Calculations on tetragonal Cd3Be11Te14 [P-4m2, No. 115] (temperature: 300) with r2SCAN+rVV10 yield a c-axis κ_lat at 300 K from first-principles Boltzmann transport (r²SCAN) of 3.78 W/(m·K).
Calculations on monoclinic Pt2SnSiSe2 [P21, No. 4] (temperature: 300) with r2SCAN+rVV10 yield a c-axis κ_lat at 300 K from first-principles Boltzmann transport (r²SCAN) of 10.97 W/(m·K).
With DFT (r2SCAN), we obtain for cubic CdSe [Pm-3n, No. 223] (temperature: 300) a c-axis κ_lat at 300 K from first-principles Boltzmann transport (r²SCAN) of 1.71 W/(m·K). When CdSe (hexagonal, P63mc) is measured, the thermal conductivity is 6.9 W/(m K) (single crystal, along c, undoped).
With r2SCAN+rVV10, we obtain for K2Na2Sn2Sb2IBr [R3m] (temperature: 300) a c-axis κ_lat at 300 K from first-principles Boltzmann transport (r²SCAN) of 0.66 W/(m·K).
Calculations on tetragonal CuAu3Ga3AlTe8 [P-4, No. 81] (temperature: 300) with r2SCAN+rVV10 yield a c-axis κ_lat at 300 K from first-principles Boltzmann transport (r²SCAN) of 0.42 W/(m·K).
With DFT (r2SCAN), we obtain for ScSbO4 [I41md] (temperature: 300) a c-axis κ_lat at 300 K from first-principles Boltzmann transport (r²SCAN) of 22.07 W/(m·K).
With DFT (r2SCAN), we obtain for trigonal Ca2Mg2AlON3 [P3m1, No. 156] (temperature: 300, grain: 20) a c-axis κ_lat at 300 K from first-principles Boltzmann transport (r²SCAN) of 7.23 W/(m·K).
With DFT (r2SCAN), we obtain for monoclinic YScSi2O4N2 [C2/c, No. 15] (temperature: 300) a c-axis κ_lat at 300 K from first-principles Boltzmann transport (r²SCAN) of 12.52 W/(m·K).
Calculations on rhombohedral Sc25Pt4Au21Sn21Sb4 [R3m, No. 160] (temperature: 300) with r2SCAN+rVV10 yield a c-axis κ_lat at 300 K from first-principles Boltzmann transport (r²SCAN) of 9.14 W/(m·K).
With DFT (r2SCAN), we obtain for γ-SmB3O6 (temperature: 300) a c-axis κ_lat at 300 K from first-principles Boltzmann transport (r²SCAN) of 9.46 W/(m·K) and a r2SCAN isotope effect P = (κ_pure − κ_nat)/κ_nat on the lattice thermal conductivity at 300 K of 4.8 %.
With r2SCAN+rVV10, we obtain for trigonal CaCd2Sb2 [P-3m1, No. 164] (temperature: 300) a c-axis κ_lat at 300 K from first-principles Boltzmann transport (r²SCAN) of 1.80 W/(m·K). As measured, it has a thermal conductivity of 1.06 W/(m K) (295 K, less the electrons' part, measured total less a negligible Wiedemann-Franz part).
With DFT (r2SCAN), we obtain for half-Heusler ZrCoSb [F-43m] (temperature: 300) a c-axis κ_lat at 300 K from first-principles Boltzmann transport (r²SCAN) of 26.31 W/(m·K). Measurements on it find a thermal conductivity of 21 W/(m K) (polycrystal, 300 K).
Calculations on tetragonal Cs2PbSi [I41/a, No. 88] (temperature: 300) with DFT (r2SCAN) yield a c-axis κ_lat at 300 K from first-principles Boltzmann transport (r²SCAN) of 0.20 W/(m·K).
Calculations on orthorhombic Ac2O3 [Cmcm, No. 63] (temperature: 300) with DFT (r2SCAN) yield a c-axis κ_lat at 300 K from first-principles Boltzmann transport (r²SCAN) of 2.45 W/(m·K).
With r2SCAN+rVV10, we obtain for tetragonal HgZnGeTe4 [I-4, No. 82] (temperature: 300) a c-axis κ_lat at 300 K from first-principles Boltzmann transport (r²SCAN) of 0.96 W/(m·K).
Calculations on orthorhombic Sr2HfSe4 [Pbam, No. 55] (temperature: 300) with r2SCAN+rVV10 yield a c-axis κ_lat at 300 K from first-principles Boltzmann transport (r²SCAN) of 2.49 W/(m·K).
With DFT (r2SCAN), we obtain for rhombohedral Al6WO12 [R-3, No. 148] (temperature: 300) a c-axis κ_lat at 300 K from first-principles Boltzmann transport (r²SCAN) of 15.02 W/(m·K).
With DFT (r2SCAN), we obtain for 2H delafossite CuAlO2 (temperature: 300) a c-axis κ_lat at 300 K from first-principles Boltzmann transport (r²SCAN) of 82.47 W/(m·K). Measurements on CuAlO2 (delafossite, R-3m) find a thermal conductivity of 3.5 W/(m K) (298 K, bulk material).
Calculations on Al2SbTe [P-3m1] (temperature: 300) with r2SCAN+rVV10 yield a c-axis κ_lat at 300 K from first-principles Boltzmann transport (r²SCAN) of 1.82 W/(m·K).
With r2SCAN+rVV10, we obtain for orthorhombic CsSrAsSe4 [P212121, No. 19] (temperature: 300) a c-axis κ_lat at 300 K from first-principles Boltzmann transport (r²SCAN) of 0.37 W/(m·K).
Calculations on monoclinic Lu5AlTeO12 [C2, No. 5] (temperature: 300) with DFT (r2SCAN) yield a c-axis κ_lat at 300 K from first-principles Boltzmann transport (r²SCAN) of 8.80 W/(m·K).
Calculations on orthorhombic CsAlSb4 [Pnma, No. 62] (temperature: 300) with r2SCAN+rVV10 yield a c-axis κ_lat at 300 K from first-principles Boltzmann transport (r²SCAN) of 0.74 W/(m·K).
Calculations on CuAuWTe4 [P-42c] (temperature: 300) with DFT (r2SCAN) yield a c-axis κ_lat at 300 K from first-principles Boltzmann transport (r²SCAN) of 2.18 W/(m·K).
With DFT (r2SCAN), we obtain for ZnGaON [P3m1] (temperature: 300, grain: 20) a c-axis κ_lat at 300 K from first-principles Boltzmann transport (r²SCAN) of 61.97 W/(m·K).
Calculations on tetragonal KSr2Hg2V3O12 [I41/acd, No. 142] (temperature: 300) with DFT (r2SCAN) yield a c-axis κ_lat at 300 K from first-principles Boltzmann transport (r²SCAN) of 1.06 W/(m·K).
With DFT (r2SCAN), we obtain for orthorhombic PtTiO4 [Pnma, No. 62] (temperature: 300) a c-axis κ_lat at 300 K from first-principles Boltzmann transport (r²SCAN) of 1.74 W/(m·K).
With r2SCAN+rVV10, we obtain for orthorhombic ordered Mg0.5Zn0.5Se [Pmc21, No. 26] (temperature: 300) a c-axis κ_lat at 300 K from first-principles Boltzmann transport (r²SCAN) of 11.42 W/(m·K).
With DFT (r2SCAN), we obtain for monoclinic CsRh5S8 [C2/m, No. 12] (temperature: 300) a c-axis κ_lat at 300 K from first-principles Boltzmann transport (r²SCAN) of 1.65 W/(m·K).
With DFT (r2SCAN), we obtain for tetragonal Zn2AuAlTe4 [I-42m, No. 121] (temperature: 300) a c-axis κ_lat at 300 K from first-principles Boltzmann transport (r²SCAN) of 1.14 W/(m·K).
Calculations on CuPt-ordered In2AsP [R3m] (temperature: 300) with DFT (r2SCAN) yield a c-axis κ_lat at 300 K from first-principles Boltzmann transport (r²SCAN) of 35.10 W/(m·K).
Calculations on tetragonal Ag2CdSiTe4 [I-42m, No. 121] (temperature: 300) with r2SCAN+rVV10 yield a c-axis κ_lat at 300 K from first-principles Boltzmann transport (r²SCAN) of 0.64 W/(m·K).
With r2SCAN+rVV10, we obtain for Ba5SrTe2O12 [I41/a] (temperature: 300) a c-axis κ_lat at 300 K from first-principles Boltzmann transport (r²SCAN) of 0.62 W/(m·K).